DFT results

Task: estimate the r2SCAN meta-GGA result for NbW2C3 (#194).
Answer: mean atomic volume 12.4 Å³/atom

Q: What does PBEsol+D3 give for wurtzite AlP (P63mc)?
A: The computed energy gap is 1.83 eV.
As measured, AlP (F-43m) has a band gap of 2.5 eV (4 K, excitonic edge of the indirect gap).

Task: estimate the PET-OMAD-S+D3(BJ) (machine-learned potential) result for HfPtS4 (#10) ((100) plane strained biaxially by -1%).
Answer: min. optical phonon freq. at Γ (imag. as negative) -75.30 cm^-1

Task: estimate the DFT-LDA result for cubic BaZrO3 (Pm-3m) (+2.4% uniaxial strain along [111]).
Answer: min. optical phonon freq. at Γ (imag. as negative) 81.45 cm^-1 and orientationally averaged electronic relative permittivity ε_r,∞ 4.934
In experiments on unstrained BaZrO3 (Pm-3m), the electronic permittivity is 4.